* hexagonal manganese monotelluride (P6_3/mmc): DFT (LDA) (remark: not the ground state; doubtful: it includes the strain energy of another functional's geometry) formation energy 0.2 eV per atom [expt.: formation enthalpy -109 kJ/mol, or -0.563 eV per atom (at 298 K, from electromotive forces at 300–450 K)]
* ZrTa2C (Cmmm): DFT (r2SCAN) formation energy -0.5 eV per atom
* monoclinic PbSn4Se5 (C2/m): DFT (r2SCAN) formation energy -0.5 eV per atom
* rhombohedral Hf3Zr3AuSn (R3): PET-OMat-S (machine-learned potential) formation energy -0.3 eV per atom
* trigonal ReNiPdSe6 (P312): DFT (LDA) (remark: doubtful: it includes the strain energy of another functional's geometry) formation energy -0.1 eV per atom
* hexagonal Ta4Nb3 (P6/mmm): DFT-PBEsol formation energy 0.1 eV per atom
* tetragonal In4GeS3 (I4/mmm): r2SCAN+rVV10 (remark: doubtful: it includes the strain energy of another functional's geometry) formation energy -0.5 eV per atom
* rhombohedral NiMo3Se8 (R-3): DFT-PBEsol formation energy -0.2 eV per atom
* cubic Co3Si (Fm-3m): r2SCAN+rVV10 (remark: doubtful: it includes the strain energy of another functional's geometry) formation energy -0.3 eV per atom
* tetragonal BaMg2AgIn (I4mm): DFT (LDA) formation energy -0.3 eV per atom
* tetragonal LiCuAl2Se4 (I-4): optB88-vdW formation energy -0.9 eV per atom
* tetragonal PbHg4Se4Te (I-4m2): MACE-MPA-0 (machine-learned potential) formation energy -0.2 eV per atom
* HfMoS4 (C2/c): DFT (r2SCAN) (remark: doubtful: it includes the strain energy of another functional's geometry) formation energy -1.2 eV per atom
* monoclinic Sr5N2S2 (C2/m): mBEEF formation energy -1.4 eV per atom
* monoclinic BaTiV2O8 (C2/m): MS0 (remark: doubtful: it includes the strain energy of another functional's geometry) formation energy -2.9 eV per atom
* monoclinic Zr3TiSi4 (Pm): r2SCAN-L formation energy -0.8 eV per atom
* tetragonal V3Cu2 (I4/mmm): PET-MAD-S 1.6 (machine-learned potential) formation energy 0.0 eV per atom
* trigonal GeSi10C (P3m1): DFT (LDA) formation energy 0.2 eV per atom
* rhombohedral MgLu2RhO6 (R-3): hybrid DFT (HSE06) formation energy -2.5 eV per atom
* tetragonal Ca2CuInS4 (I-42m): DFT (LDA) (remark: doubtful: it includes the strain energy of another functional's geometry) formation energy -1.2 eV per atom
* monoclinic TaCoRh (C2/m): DFT (r2SCAN) formation energy -0.3 eV per atom
* tetragonal CoRu3Pd4Si4 (I-42m): AM05 (remark: doubtful: it includes the strain energy of another functional's geometry) formation energy -0.4 eV per atom
* tetragonal SrIr2In2 (I4/mmm): AM05 formation energy -0.2 eV per atom
* Cd4SSe2Te (Pmm2): DFT (LDA) formation energy -0.5 eV per atom